Crystal  Space group  Method  Bulk modulus B$_{0}$ [GPa]  observed
Rb4B4Se9S3  P1  PET-MAD-S 1.6+D3(BJ) (machine-learned potential)  21  -
In$_{3}$Ga$_{4}$P$_{5}$As$_{2}$  #8  DFT-PBE  64  -
MoCrC$_{2}$  #164  DFT-PBEsol  359  -
Ge$_{3}$SnSi$_{2}$N$_{8}$  #6  MACE-MPA-0 (machine-learned potential)  148  -
zincblende CdSe  #216  DFT-PBEsol  53  CdSe (P63mc): bulk modulus 55 GPa
SrTeO$_{3}$  #11  DFT-PBEsol  56  -
AgCrTiS$_{4}$  #74  MACE-MPA-0 (machine-learned potential)  84  -
Ag2CuSn  P21/m  PET-OMAD-S (machine-learned potential)  100  -
PdNi  #164  MACE-MPA-0 (machine-learned potential)  165  -
Al$_{4}$P$_{2}$NAs  #6  GFN1-xTB (tight binding)  71  -
In2SeS  P3m1  r²SCAN+D3(BJ)-ATM  27  -
SiGe$_{7}$  #215  DFT-PBE  60  -
Cu4BrCl3  P-43m  DFT (LDA)  69  -
HfZrSn$_{2}$Se$_{8}$  #12  PET-OMAD-S (machine-learned potential)  35  -
Mg2Zn2Te3Se  R3m  MACE-MPA-0 (machine-learned potential)  41  -
PdPt$_{3}$Ge$_{2}$Si$_{2}$  #6  PET-OMat-S (machine-learned potential)  149  -
BN  #187  rVV10  136  BN (cubic, F-43m): bulk modulus 370 GPa
Al$_{4}$N$_{3}$F$_{3}$  #5  PET-MAD-S 1.6 (machine-learned potential)  129  -
YScCu2  P4/mmm  PET-MAD-S 1.6 (machine-learned potential)  76  -
Y$_{2}$Sc$_{3}$AlN$_{6}$  #47  DFT-PBE  182  -
MgCdZn2O4  Cm  MACE-MPA-0 (machine-learned potential)  106  -
HfZrSiGeO$_{8}$  #82  MACE-MPA-0+D3(BJ) (machine-learned potential)  227  -
Mn$_{2}$ZnAl  #123  DFT-PBEsol  135  -
PtNiGeSi  #31  PET-OMat-S (machine-learned potential)  149  -
CsRbCd$_{8}$As$_{6}$  #10  PET-OMAD-S (machine-learned potential)  37  -
AlSb  -  DFT-PBE  50  bulk modulus 58.2 GPa
ScSbSe$_{2}$Te  #160  PBE+D3(BJ)  41  -
WO3  Cmcm  PBE+U  148  WO3 (P21/c): bulk modulus 27 GPa
GaAuS$_{3}$  #9  PET-MAD-S 1.6 (machine-learned potential)  32  -
Co$_{2}$Ni$_{3}$Cu$_{2}$  #160  PET-OMat-S (machine-learned potential)  183  -
SnSi$_{7}$C$_{8}$  #6  GFN1-xTB (tight binding)  198  -
zincblende SiGe  -  DFT-PBEsol  81  -